Calculated properties

Q: What does HSE06 give for TlBiSe2 (R-3m)?
A: The calculated bandgap energy is 0.47 eV.

Task: estimate the r2SCAN+U result for orthorhombic Sr2MnTcO5 (Ima2).
Answer: maximum atomic magnetic moment μ_max 3.92 μB and volume magnetization μ_0M 0.00 T

Task: estimate the HSE06 result for hexagonal CsLuS2 (P63/mmc).
Answer: calculated E_g (direct) 3.92 eV and crystal density 5.52 g/cm³

Task: estimate the r²SCAN result for PdTiF6 (P312).
Answer: V/N 13.0 Å³ per atom

Q: What does r²SCAN give for LiFe2As2 (P21)?
A: The enthalpy of formation is -0.23 eV atom⁻¹.

Task: estimate the r²SCAN result for cubic MnFe6NiN2 (Fm-3m).
Answer: net magnetization 2.00 μ_B/atom

Q: What does PBEsol give for tetragonal Li2CaSiO4 (I-42m)?
A: The V/N is 10.2 Å³ per atom.
In experiments on it, the volume is 10.33 Å³/atom (diffraction).

Q: What does PET-OMATPES, in a cluster expansion on structures that the potential relaxed and DFT didn't give for orthorhombic Mg3CrN4 (Pmn21) (pair: Cr Mg)?
A: The cluster-expansion antisite content at 1000 K based on a machine-learning force field is 0.0 %.

Task: estimate the PBE result for hexagonal Nb4C2Te3 (P-6m2).
Answer: calculated bandgap energy 0.00 eV

Q: What does r²SCAN give for NaSrCuC4 (R3m)?
A: The net magnetization is 0.00 μ_B/atom.

Task: estimate the r²SCAN result for rhombohedral Mn5Co8Al3 (R-3m).
Answer: V/N 11.6 Å³ per atom

Q: What does r2SCAN+rVV10 give for Al3SbSe4 (P21/m)?
A: The crystal density is 4.13 g/cm³, the signed distance to the hull of all other phases (positive above) is 30 meV/atom and the atomization energy per atom is 3.92 eV atom⁻¹.

Q: What does DFT (HSE06) give for NiMnS2 (R-3m) (start: HSE06)?
A: The E_g (HSE06 starting point for G₀W₀) is 1.44 eV.

Task: estimate the r2SCAN+U result for monoclinic Cr(SO4)F (C2/c).
Answer: spin polarisation of the current along its most favourable direction 0.0 %, largest altermagnetic band splitting 0.00 eV, average AM spin splitting 0.000 eV and E(lowest non-altermagnetic order) − E(lowest altermagnetic order) -2.9 meV per magnetic atom

Task: estimate the HSE06 result for tetragonal Tl2InAlTe4 (I-42m).
Answer: calculated E_g (direct) 1.09 eV

Q: What does RPBE give for Cu3MoO6 (P1) (compare: mixture)?
A: The V_RPBE is 12.63 Å³ per atom, the ΔE_f (RPBE) is -0.900 eV atom⁻¹ and the largest atomic magnetic moment calculated with the RPBE functional is 0.49 μB.